According to MACE-MPA-0 (machine-learned potential), YInGa4Sc2N8 (I-4m2) has a Hill shear modulus of 36.54 GPa, an E_VRH of 98.78 GPa, a highest phonon frequency at q = 0 for the cell used in the calculation of 617.5 cm^-1 and a mixing energy relative to InGa2ScN4 and YGa2ScN4 in the P-42m structure of 2.689 meV per atom.

At the WC level, Ta replacing Mo (Ta_Mo) in MoWO6 (P4mm, no. 99) (site fraction 1/4) (remark: doubtful: it includes the strain energy of another functional's geometry) shows a ΔE_sub of -1.66 eV.

At the LDA level, the (010) surface of PtCu3 (C2/m) (8.1 Å film) shows a mean density of states in a window of roughly ±0.2 eV centred on E_F of 0.325 states/eV per atom.

According to MACE-MPA-0 (machine-learned potential), Cd5ZnS2Se4 (R3, no. 146) has a cell volume per atom of 27.7 Å3/atom.

According to vdW-DF-C09, the (001) surface of beta-CsCl (d_slab = 10.3 Å) has an ionisation energy of 5.53 eV. Experiment gives CsCl (Pm-3m) an ionisation energy of 7.71 eV (photoelectric threshold).

At the PET-OMAD-S (machine-learned potential) level, Lu replacing Zr (Lu_Zr) (site 1 of 2) in a sheet of TaZr2HfS8 (site fraction 1/4) shows a ΔE_sub of 0.08 eV.

At the LDA level, the (100) surface of Ag5Cl3Br2 (Immm, no. 71) (d_slab = 7.8 Å) shows an ionisation energy of 5.89 eV.

According to rSCAN, a neutral Se vacancy (V_Se) in HfSiSe (P4/nmm, no. 129) ((001) biaxial strain ε = -1%, 24-atom cell, relative to the pure elements) (remark: doubtful: it includes the strain energy of another functional's geometry) has a formation enthalpy of 3.45 eV.

At the PBE level, F replacing O (F_O) (next to 2 Re) in ReWO6 (P4/mmm, no. 123) (site fraction 1/24) shows an a-axis lattice constant of 5.388 Å, a lattice parameter c of 3.851 Å, an average distance from the dopant site to its 2 nearest neighbors of 2.087 Å and a relative change in volume per atom of 0.725 %.

According to PBEsol, the (11-20) surface of AlScP2 (P3m1, no. 156) (d_slab = 8.0 Å) has an EA of 3.71 eV.

At the PBE level, In4Sb2AsP (P-42m) shows a cell volume per atom of 32.1 Å3/atom.

At the LDA level, a neutral K vacancy (V_K) in Zn4KAs3 (P4/mmm, no. 123) (32-atom simulation cell, with respect to the elemental phases) (remark: doubtful: it includes the strain energy of another functional's geometry) shows a formation enthalpy of 2.09 eV.

According to PBEsol, AlGdO3 (C2/m, no. 12) has a mass density of 5.984 g cm⁻³, an average nearest-neighbor distance of 1.919 Å, an a-axis lattice constant of 12.69 Å, a b of 3.599 Å, a lattice parameter c of 5.648 Å and a β (conventional cell) of 92.58 deg. Measurements on AlGdO3 (perovskite, Pnma) find a density of 7.44 g/cm³.

According to PBEsol, the (10-10) surface of Bi2In2Eu (P-3m1, no. 164) (d_slab = 9.2 Å) has a workfunction of 4.07 eV.

At the PBE level, a neutral native Sn interstitial (Sn_i) in SnGe (P21/m, no. 11) (24 atoms per supercell) shows a maximum atomic displacement in the host lattice of 1.831 Å.

At the PBE level, a neutral Na vacancy (V_Na) in rock-salt NaBr (Fm-3m, no. 225) (32 atoms per supercell) shows an average outward displacement of the defect's nearest neighbors of 0.090 Å and a maximum atomic displacement in the host lattice of 0.106 Å.

According to PBE, the (110) surface of β-HgS (d_slab = 12.5 Å) has an ionisation energy of 5.51 eV. As measured, HgS (phase not stated) has an ionisation energy of 5.9 eV (photoelectric threshold).

According to r2SCAN, Mo replacing Nb (Mo_Nb) in NbYO4 (P2/c, no. 13) (site fraction 1/4) has a ΔE_sub of 3.30 eV.

According to r2SCAN, the (11-20) surface of NbSi2C3 (P3m1, no. 156) (d_slab = 6.3 Å) has an ionisation energy of 4.32 eV.

According to r²SCAN+rVV10, a neutral Mo vacancy (V_Mo) in Mo2WSi6 (C222, no. 21) (36-atom simulation cell, with respect to the elemental phases) (remark: doubtful: it includes the strain energy of another functional's geometry) has a formation enthalpy of 3.19 eV.

At the LDA level, the (001) surface of PaC2 (I4/mmm, no. 139) (d_slab = 9.1 Å) shows a workfunction of 4.68 eV.

According to PW91, a two-dimensional structure of Zr2Te3Se has a workfunction of 4.89 eV.

At the PBE+D3(BJ) level, zinc-blende AlN shows a cell volume per atom of 10.5 Å3/atom. When AlN (P63mc) is measured, the volume is 10.43 Å³/atom (diffraction).

At the AM05 level, Ga replacing Si (Ga_Si) (site 2 of 4) in Si3C2Ge (Pmm2, no. 25) (site fraction 1/12) (remark: doubtful: it includes the strain energy of another functional's geometry) shows a ΔE_sub of -0.28 eV.